Simulation summary

crystal; symmetry; method; average volume per atom [Å^3/atom]; experiment
EuSO₄; No. 11; r2SCAN+rVV10; 12.6; -
Cr₄NiCuS₈; No. 216; r2SCAN meta-GGA; 16.9; -
CrPdCl₆; No. 146; r2SCAN+U; 24.1; -
FeS; R3m; r2SCAN+rVV10; 16.2; FeS (P-62c): volume 15.09 Å³/atom (diffraction)
delta-AlO₂H; No. 31; DFT (PBE); 7.3; volume 7.05 Å³/atom (diffraction)
RhMn₄Sb₄; No. 194; r2SCAN meta-GGA; 20.4; -
TiHfCd₂O₆; No. 146; DFT (PBE); 12.9; -
Ti3NH4; R-3m; r2SCAN meta-GGA; 7.7; -
Ca3Al2Si2; Immm; r2SCAN meta-GGA; 24.5; volume 23.85 Å³/atom (diffraction)
V5Re2B8; Immm; DFT (PBE); 9.1; -
CuRuCa₂; No. 38; r2SCAN meta-GGA; 23.1; -
InAu₂Y₂; No. 127; r2SCAN meta-GGA; 23.4; -